DFT results

| formula | space group | case | observed | functional | remark | result |
|---|---|---|---|---|---|---|
| Hf3VFe4 | P4/mmm | - | - | r²SCAN | doubtful | longitudinal speed of sound in a polycrystal 4.404 km/s; transverse speed of sound in a polycrystal 2.501 km/s; elastic Debye temperature 335.5 K |
| Sn3STe5 | P3m1, #156 | - | - | HSE06+D3(BJ) | doubtful: it includes the strain energy of another functional's geometry | formation energy -0.13 eV/atom |
| PO2 | I41/amd | - | - | r²SCAN | - | volume 9.9 Å³/atom |
| VPt8 | I4/mmm, #139 | - | - | TASK | - | density of states within about 0.2 eV of the Fermi level 0.958 states/eV per atom |
| CaTiN2O8 | P-3 | - | - | MACE-MPA-0 (machine-learned potential) | - | volume 10.7 Å³/atom |
| Ga3Al3P2Sb4 | Cm | - | - | PET-OMAD-S (machine-learned potential) | without LO-TO splitting | highest zone-center phonon frequency 397 cm-1 |
| Mn5Co | P-62m, #189 | - | - | r²SCAN | doubtful: a missing or small moment may come from starting with too little spin, or none | formation energy 0.46 eV/atom |
| Cr4PdAlS8 | F-43m, #216 | spins up-up-down-down | - | r²SCAN | - | net magnetic moment 0.00 μB/atom |
| C6H8N2O2Se | P2_1/c, #14 | - | - | r2SCAN+D3(BJ) | doubtful | hole mass (harmonic mean over directions) 4.399 m_e |
| C6H14O5 | C2 | - | - | DD-r2SCANH | - | theoretical band gap 9.82 eV |
| Pt2Se3 | Cmcm, #63 | - | - | LDA | doubtful: it includes the strain energy of another functional's geometry | formation energy -0.19 eV/atom |
| PbSiP2 | I-42d, #122 | - | - | GGA-PBEsol | - | lowest optical phonon at the zone centre (negative if imaginary) 47.96 cm⁻¹ |
| PdBr2 | Pa-3 | - | PdBr2 (C2/c): volume 27.39 Å³/atom (diffraction) | HSE | - | volume 22.4 Å³/atom |
| GaAl5P6 | P31m | - | - | GGA-PBEsol | - | lowest optical phonon at the zone centre (negative if imaginary) 92.30 cm⁻¹; mean electronic relative permittivity 8.733; long-wavelength refractive index (mean over directions) 2.955; birefringence (extraordinary less ordinary index) 0.063 |
| InGa6P3As4 | R3m, #160 | - | - | WC | - | theoretical smallest direct gap 0.655 eV |
| R-phase NiTi | P-3, #147 | -1% uniaxial strain along [0001] | unstrained NiTi (phase not stated): density 6.45 g/cm³ (near-equiatomic alloy); unstrained NiTi (P-3): a = 7.341, c = 5.27 Å (diffraction) | r²SCAN | - | lattice constant a 7.241 Å; lattice constant c 5.275 Å; density 6.649 g/cm³; mean distance to the nearest neighbour 2.466 Å; shortest distance from Ti to its first shell of neighbours 2.389 Å; longest distance from Ti to its first shell of neighbours 3.206 Å |